SrH4As2O8 [P-1] by DFT (PBEsol) (remark: doubtful: it includes the strain energy of another functional's geometry) -> ΔHf -1.49 eV per atom
Fe2PtNi9 [P4/mmm] by MACE-MPA-0 (machine-learned potential) -> atomic volume 11.5 Å3/atom
Gd3Pd4As4 [Pmmm] by PBE+U -> largest local magnetic moment (spin contribution) 6.920 μB
Nb3TiO8 [Cmmm] by MACE-MPA-0 (machine-learned potential) -> atomic volume 11.9 Å3/atom
MgTi2O5 [Pmmn] by GFN1-xTB (tight binding) -> atomic volume 10.3 Å3/atom; vs lab value: MgTi2O5 (Cmcm): volume = 11.37 Å³/atom (diffraction)
ZrMoC2 [R-3m] by RPBE -> density of electronic states g(E) within roughly 0.2 eV on either side of the Fermi level 0.331 states/eV per atom, average vF 4.828 10⁵ m/s
LaBiAl2O6 [P4/nbm] by DFT (r2SCAN) -> hole effective mass (harmonic mean over directions) 1.055 m_0, relative energy vs. I-42m ordering 4.066 meV per atom
ordered Cd0.5Zn0.5Te [Cm], (001) in-plane biaxial strain of +1.5% by optB88-vdW -> effective mass of electrons 0.07 m_0
CaCl2-type CaBr2 [Pnnm], -1.2% biaxial strain in the (100) plane by DFT (PBEsol) -> calculated lowest direct bandgap 4.459 eV
Ti2AlN3 [C2/m] by PET-OMat-S (machine-learned potential) -> G_Hill 170.4 GPa, Young's modulus E in the Hill approximation 420.0 GPa, Poisson's ratio (Hill) 0.232, longitudinal sound velocity vl (polycrystalline) 9.991 km/s, shear sound speed (polycrystalline) 5.899 km/s, elastic Debye temperature θD 924.9 K
Ti3InN4 [Pm-3m] by DFT (PBEsol) -> mass density 6.416 g/cm3, mean NN distance 2.167 Å, lattice parameter along the a axis 4.334 Å, average Ti-site bond length (6 nearest neighbors) 2.167 Å
chalcopyrite MgSiN2, -0.5% axial strain in the [001] direction by revPBE -> atomic volume 11.0 Å3/atom
ordered In0.5Ga0.5S0.375Se0.625 [P3m1], [1-100], [0001] shear strain component = +2.25% by PBE+D3(BJ) -> effective mass of electrons 0.12 m_0
WHfS2Se2 [P3m1] by DFT (r2SCAN) -> density of electronic states g(E) within roughly 0.2 eV on either side of the Fermi level 0.128 states/eV per atom
BaSnO3 [P6_3/mmc] by rSCAN -> calculated lowest direct bandgap 3.030 eV; vs lab value: BaSnO3 (cubic perovskite, Pm-3m): smallest direct gap = 3.5 eV (approximate)
ThCu2Si2 [P4/nmm] by PET-MAD-S 1.6 (machine-learned potential) -> softest optical mode frequency at q = 0 (negative if unstable) 34.75 cm^-1